PdSb2 [Pa-3] / r2SCAN+rVV10 / volume per atom: 23 Å3/atom [experimental value: volume 22.45 Å³/atom (diffraction)]
NaSe₂Ta [P6̄m2, hexagonal] / r²SCAN / volume per atom: 20 Å3/atom
Na₂TeO₃ (sodium tellurite) [Cc, monoclinic] / r2SCANh / volume per atom: 15 Å3/atom [experimental value: Na2TeO3 (P21/c): volume 14.67 Å³/atom (diffraction)]
Rb2MgS2 [Ibam] / HSEsol / volume per atom: 29 Å3/atom
F₂Mn₂Mo₂O₇ [P2/m, monoclinic] / r2SCAN+U / volume per atom: 14 Å3/atom
K2TiBr6 [P21/c] / PBE / volume per atom: 35 Å3/atom
YHO (yttrium hydride oxide) [Pnma, orthorhombic] / r²SCAN / volume per atom: 12 Å3/atom
C₅H₂NCl₅ [Cm, monoclinic], NSP calculation / r2SCAN+D4 / volume per atom: 19 Å3/atom
Cs₂S₅Sn₂ [C2/c, monoclinic] / r2SCAN+rVV10 / volume per atom: 31 Å3/atom
BaRbSb [P6₃/mmc, hexagonal] / r2SCAN+rVV10 / volume per atom: 40 Å3/atom
AgFSSr [P4/nmm, tetragonal] / r²SCAN / volume per atom: 19 Å3/atom
Ca₂Cl₅Ge₂I [P3m1, trigonal] / r2SCAN+rVV10 / volume per atom: 29 Å3/atom